Crystal, Symmetry, System, Functional, Remark, Result, measured
CdZn2S2Se, Imm2, -, r2SCAN, -, wavenumber of the lowest-lying optical phonon at the Brillouin zone centre (negative if imaginary) 56.50 cm^-1; average ε_∞ 5.835; isotropically averaged refractive index n(λ → ∞) 2.416, -
In3BP3Sb, P3m1, -, N12, -, density of states N(E) averaged over approximately E_F ± 0.2 eV 0.220 states/eV per atom, -
MgCuZn2, I4/mmm, -, HSE06, -, atomic volume 15 Å3/atom, -
AlBNAs, #160, under biaxial strain of -1% in the (11-20) plane, PBEsol on HSE06 bands + SOC, -, "directionally averaged electron mobility at 300 K 422.8 cm²/Vs; average electron mobility μ_e parallel to the strain plane at 300 K 435.6 cm²/Vs; electron mobility μ_⊥ (perpendicular to the strained plane, T = 300 K) 397.4 cm²/Vs", -
hexagonal CdTe, -, -, HSE06, -, atomic volume 35 Å3/atom, CdTe (F-43m): volume 34.01 Å³/atom (diffraction)
Sn3PtS7Te, #160, -, rev-vdW-DF2, -, heat of formation -0.4 eV/atom, -
AuCNS, #160, -, HSE06, -, atomic volume 22 Å3/atom, -
scandium gallium aluminum nitride Sc2GaAlN4, #12, at 2 GPa, PBEsol on HSE06 bands + SOC, -, directionally averaged electron mobility at 300 K 368.6 cm²/Vs; direction-averaged hole drift mobility at 300 K 183.3 cm²/Vs, -
delafossite AgAlO2, #166, at 12 GPa, r2SCAN, -, atomic volume 10 Å3/atom, AgAlO2 (P63/mmc) at ambient pressure: volume 11.09 Å³/atom (diffraction)
PbB2HfSe6, R-3, -, MACE-MPA-0+D3(BJ) (machine-learned potential), -, heat of formation -0.4 eV/atom, -
Sr5MgSeS5, #8, -, PBEsol+D3(BJ), doubtful: it includes the strain energy of another functional's geometry, mixing enthalpy with respect to C2/m Sr5MgS6 and C2/m Sr5MgSe6 3.307 meV per atom, -
Re4S4Te3Se, #160, "+1% equibiaxial strain in (0001), other strain components zero", r2SCAN, doubtful: the gap is so narrow that the bands may be crossed or inverted, calculated E_gap 0.1 eV, -